Simulation summary

Crystal	Symmetry	Case	Functional	Remark	Volume [Å³/atom]	measured
hexagonal GaTlSSe	P6₃mc	-	MACE-MPA-0+D3(BJ) (machine-learned potential)	-	25.9	-
RuRh	Pmma	-	r²SCAN	-	13.6	-
trigonal Hg₆Cd₂S₅Te₃	P3m1	-	PET-MAD-S 1.6 (machine-learned potential)	-	29.3	-
NaAuO2	Cmcm	+3% uniaxial strain along [010]	AM05	-	15.7	-
Ta4Au	Fmmm	-	PET-OMat-S (machine-learned potential)	-	18.0	-
Cd3Zn2Te5	Cm	-	PET-OMat-S (machine-learned potential)	-	33.5	-
Co3PdNi4	C2/m	-1% biaxial strain in the (100) plane	SevenNet-0 (machine-learned potential)	-	11.4	-
LaLuCu2O6	R32	at 12 GPa	PBEsol	-	10.3	-
SiH3Cl	Cmc21	at 1 GPa	r²SCAN+D3(BJ)	-	14.2	-
cubic SnAlNi	F4̄3m	-	mBEEF	-	16.8	-
rhombohedral Mg₇S₅Se₂	R3̄m	-	MACE-MPA-0 (machine-learned potential)	-	18.6	-
orthorhombic Cu₅Rh	Cmmm	-	PBEsol	-	11.8	-
UCoGa5	P4/mmm	+1.5% biaxial strain in the (001) plane	PET-MAD-S 1.6 (machine-learned potential)	-	16.9	unstrained UCoGa5 (P4/mmm): volume = 17.24 Å³/atom (diffraction)
rhombohedral MoLi₃O₃Br₃	R3	-	PET-OMAD-S (machine-learned potential)	-	17.0	-
orthorhombic CFN	Pmmn	at a pressure of 1.5 GPa	PBEsol+D3(BJ)	-	13.3	-
cubic GaPtNiRu	F4̄3m	-	PBEsol	-	13.4	-
monoclinic MgZn₂Au₈	C2/m	-	HSE06	-	16.9	-
tetragonal AlV₃	P4/mmm	-	HSEsol	-	13.2	-
In7Te	Fm-3m	+1.5% uniaxial strain along [110]	vdW-DF3-opt1	doubtful: the k-mesh, or the interpolation on it, may be too coarse	27.4	-
orthorhombic Lu₂SeO₅	Aem2	-	MACE-MPA-0+D3(BJ) (machine-learned potential)	-	13.4	-
Pb7S3Se3Te	R3m	+1% biaxial strain in the (0001) plane	r²SCAN	-	29.2	-
Hf5C4P	Immm	-	r²SCAN	-	13.6	-
Ba3SrZn2O6	C2	-	PBEsol	-	16.6	-
orthorhombic AgCo₂Zr₂	Immm	-	r²SCAN	-	16.3	-